Computed values

Crystal, Symmetry, Case, Theory, Remark, Result, lab value
In9Al2GaN12, No. 157, -, B3LYP, -, computed bandgap 1.7 eV, -
TiSnS4, Imma, "(110) surface, 12.5 Å film", PBEsol, -, E_vac − E_VBM 6.0 eV, -
WPb2, P6222, "(0001) surface, 7.6 Å film", PBE, -, electronic density of states near the Fermi level (within about 0.2 eV) 1.344 states/eV per atom, -
MgSiN2, No. 156, -, LDA, -, computed smallest valence-to-conduction band gap at the same k-point 1.617 eV, "MgSiN2 (Pna21): smallest direct gap = 6.35 eV (film, optical transmittance)"
GeBiSbSe4, -, sheet, HSE06, -, computed bandgap 0.3 eV, -
(111) NiAs2 surface, No. 225, 10.0 Å film, PW91, doubtful: it includes the strain energy of another functional's geometry, specific surface energy 0.6 J/m^2, -
Ga4As3N, No. 215, "As_Ga^0 defect, 32-atom cell", PBEsol, doubtful, electronic density of states near the Fermi level (within about 0.4 eV) 0.074 states/eV per atom, -
Cu2NI, No. 119, "V_Cu^0 defect, 36-atom cell, from the pure elements", SevenNet-0 (machine-learned potential), -, E_f 1.2 eV, -